First-principles data

Within GGA-PBEsol, tetragonal Tl5AuO2Se in #123 (remark: doubtful: two programs disagree under PBEsol) is found to have an E_f of -0.25 eV/atom.

Within LDA (VWN), tetragonal Pd4Cu5 in #139 is found to have a DOS near E_F (about ±0.2 eV) of 0.558 states/eV per atom.

Within LDA, cubic CoRhAl in #216 is found to have a computed energy gap of 0.00 eV.

Within HSE, orthorhombic Mg2VPN4 in #42 is found to have a maximum site-projected spin moment of 1.527 μB.

tetragonal FePt2Ni in #123 (+1.5% (001) biaxial strain) was studied in LDA, where its computed energy gap equals 0.00 eV.

monoclinic ordered Zn0.5Mg0.5Se in #8 (Cm-type ordering) was studied in r²SCAN, where its orientationally averaged effective hole mass (harmonic average) equals 0.433 m_0 and its relative energy E_rel (reference: Pmc21 ordering) equals 2.319 meV atom⁻¹.

C22H14N2 in P21/c (at 3 GPa) was studied in PBEsol+D3, where its average volume per atom equals 7.7 Å³/atom. Experiment gives C22H14N2 (P21/c) at ambient pressure a volume of 9.59 Å³/atom (293 K, diffraction).

Within r²SCAN+rVV10, μ-Nb6Fe7 in #166 is found to have an average volume per atom of 14.3 Å³/atom.

Mg2Ti3O8 in C2/m was studied in SevenNet-l3i5 (machine-learned potential), where its G_VRH equals 39.93 GPa, its Hill Young's modulus E_H equals 109.3 GPa, its VRH Poisson's ratio equals 0.369, its polycrystalline longitudinal elastic wave velocity v_l equals 7.246 km/s, its polycrystalline shear wave velocity equals 3.300 km/s and its Debye temperature from elastic wave velocities equals 495.7 K.

Within HSE12, monoclinic Sc2AlNbO7 in #12 (C2/m configuration, 100% heteroatomic pairs) is found to have a computed energy gap of 5.83 eV.

Within LDA, orthorhombic Ag8In2SnPbSb4 in #65 (remark: doubtful) is found to have a DOS near E_F (about ±0.4 eV) of 0.331 states/eV per atom.

Within r²SCAN, tetragonal Ba2Pt4GeSb3 in #115 (+2.4% (110) biaxial strain) (remark: doubtful) is found to have a DOS near E_F (about ±0.2 eV) of 0.551 states/eV per atom.

orthorhombic NiIrPt in #74 (at 4.5 GPa) was studied in HSE, where its DOS near E_F (about ±0.2 eV) equals 1.001 states/eV per atom.

triclinic Cu2HPSe4 in #1 was studied in GGA-PBEsol, where its average volume per atom equals 19.1 Å³/atom.

Within RPA@r²SCAN, tetragonal ZrPd2NiGe2 in #115 is found to have an E_f of -0.30 eV/atom.

trigonal KYNiCl6 in #149 was studied in GGA-PBEsol, where its E_f equals -1.70 eV/atom.